Computed values

Q: What does DFT-PBEsol give for Mg4S3Te (P3m1)?
A: The formation energy per atom is -1.23 eV/atom.

Q: What does PBEsol+U give for Pb<sub>2</sub>TiSnO<sub>6</sub> (P4/mmm)?
A: The hole eff. mass (directional harmonic avg.) is 0.492 m₀.

Q: What does MACE-MPA-0 (machine-learned potential) give for magnesium metasilicate (C2/m)?
A: The frequency of the lowest Γ-point optical mode (negative values denote imaginary frequencies) is 163.4 cm^-1.

Q: What does SevenNet-0 (machine-learned potential) give for Ge5Si3 (R3m) (+2.25% uniaxial strain along [0001])?
A: The average volume per atom is 22.4 Å3/atom.

Task: estimate the CHGNet 0.3.0 (machine-learned potential) result for HfWTi2O8 (P-4m2) (+3% biaxial strain in the (110) plane, other dimensions held).
Answer: strain energy per atom 19.48 meV per atom and average in-plane normal stress (+ tensile, − compressive) 7.888 GPa

Task: estimate the DFT (r2SCAN) result for zinc blende tantalum carbide.
Answer: average volume per atom 13.9 Å3/atom
Experiment gives TaC (Fm-3m) a volume of 11.04 Å³/atom (diffraction).

Task: estimate the revPBE result for CrCoB<sub>2</sub> (Amm2).
Answer: near-Fermi-level density of states (DOS, window half-width ≈ 0.2 eV) 0.803 states/eV per atom and average Fermi velocity 2.131 10⁵ m/s

Q: What does DFT-PBE give for indium niobate (Cmmm)?
A: The hole eff. mass (directional harmonic avg.) is 1.878 m₀.

Task: estimate the non-SCC DFTB (tight binding) result for β-cristobalite silica (Fd-3m) (biaxially strained by +0.5% in the (111) plane).
Answer: average volume per atom 16.3 Å3/atom
Experiment gives unstrained SiO2 (Fd-3m) a volume of 15.04 Å³/atom (diffraction).

Q: What does PET-OMAD-S (machine-learned potential) give for tetragonal thallium indium ditelluride?
A: The average volume per atom is 31.5 Å3/atom.
In the lab, it shows a volume of 32.38 Å³/atom (diffraction).

Task: estimate the DFT-PBE result for InGa3O6 (R3) (+2.4% uniaxial strain along [0001]).
Answer: frequency of the lowest Γ-point optical mode (negative values denote imaginary frequencies) 125.4 cm^-1

Task: estimate the PET-OMAD-S (machine-learned potential) result for Na<sub>3</sub>HF<sub>2</sub> (C2/m) (+1.6% uniaxial deformation along [100]).
Answer: average volume per atom 13.0 Å3/atom

Q: What does BLYP give for Ruddlesden-Popper Sr<sub>2</sub>ZrO<sub>4</sub> (I4/mmm) (biaxially strained by -3% in the (001) plane)?
A: The hole eff. mass (directional harmonic avg.) is 1.473 m₀, the strain energy per atom is 22.57 meV per atom and the average in-plane normal stress (+ tensile, − compressive) is -7.928 GPa.

Task: estimate the DFT-PBEsol result for BaMnSn<sub>2</sub> (I4/mmm).
Answer: magnetic moment 0.00 μB/atom

Q: What does DFT-PBE give for MgSiN2 (R3m) (+3% biaxial strain in the (0001) plane, other dimensions held) (remark: doubtful)?
A: The ε<sub>s</sub> is 10.8.
As measured, unstrained MgSiN2 (Pna21) has a static permittivity of 10 (powder).

Q: What does DFT-PBE give for Mg<sub>2</sub>PBr (R3m) (biaxially strained by -1% in the (11-20) plane)?
A: The average electron effective mass is 0.19 m₀.

Task: estimate the PBE+D3(BJ) result for Ga<sub>2</sub>Sb<sub>2</sub>Se<sub>3</sub>Te<sub>3</sub> (Cm).
Answer: formation energy per atom -0.24 eV/atom

Task: estimate the DFT (LDA) result for Ge2SSe (Pmn21) (+1.2% biaxial strain in the (010) plane).
Answer: average volume per atom 20.5 Å3/atom

Task: estimate the rSCAN result for HfZrTi<sub>2</sub>Si<sub>4</sub> (Pmmm).
Answer: computed bandgap energy 0.00 eV

Task: estimate the DFT-PBEsol result for aluminum nitride (biaxially strained by +1.5% in the (0001) plane).
Answer: out-of-plane strain normal to (0001) -0.935 %

Task: estimate the PBE+D3(BJ) result for 1T-hafnium diselenide (P-3m1) (applied [11-20]–[0001] shear of +3.6%) (remark: doubtful: the gap is so narrow that the bands may be inverted).
Answer: average electron effective mass 0.39 m₀

Q: What does GFN1-xTB (tight binding) give for NbPtSe4 (P2/m)?
A: The incompressibility is 67 GPa.

Task: estimate the DFT-PBE result for GaAlN<sub>2</sub> (R-3m) (at 3 GPa).
Answer: computed smallest valence-to-conduction band gap at the same k-point 2.965 eV

Q: What does HSE06@PBE give for LiICl2 (R-3m) (at 3 GPa)?
A: The computed smallest valence-to-conduction band gap at the same k-point is 2.831 eV.

Q: What does DFT-PBE give for rock-salt YN (Fm-3m) (-1.6% uniaxial strain along [110])?
A: The strain energy per atom is 3.770 meV per atom and the uniaxial stress σ (positive in tension) is -4.903 GPa.

Q: What does DFT-PBE give for CuAu-I ordered InGaAs<sub>2</sub> (+2% uniaxial deformation along [110])?
A: The computed bandgap energy is 0.00 eV.
When Ga0.5In0.5As (alloy) is measured, the band gap is 0.8 eV (polycrystal, 100 K, direct, n = 5e16 to 2.5e18 cm-3, photoconductivity).

Q: What does PBE+SOC give for SnSi<sub>3</sub> (C2) (lattice fixed to that of GeSi<sub>3</sub>)?
A: The computed bandgap energy is 0.00 eV.

Q: What does DFT (r2SCAN) give for Ba<sub>3</sub>HfSn<sub>2</sub>O<sub>9</sub> (Pmmm) (lattice fixed to that of Ba<sub>3</sub>HfTi<sub>2</sub>O<sub>9</sub>)?
A: The mean distance to the closest neighbouring atom is 2.193 angstrom and the avg. NN distance at the Sn site (5 neighbors) is 2.028 angstrom.

Task: estimate the mBJ result for Ba2PbSn3O9 (P4/mmm) (at 2.5 GPa).
Answer: average electron effective mass 0.30 m₀

Task: estimate the SevenNet-l3i5 (machine-learned potential) result for BaCuTeF (P4/nmm).
Answer: formation energy per atom -1.95 eV/atom

Q: What does hybrid DFT (HSE06) give for AgH<sub>2</sub>OCl (Cmcm)?
A: The computed bandgap energy is 3.29 eV.

Q: What does DFT-PBEsol give for Ti2Fe3Ga (P63/mmc)?
A: The magnetic moment is 0.54 μB/atom.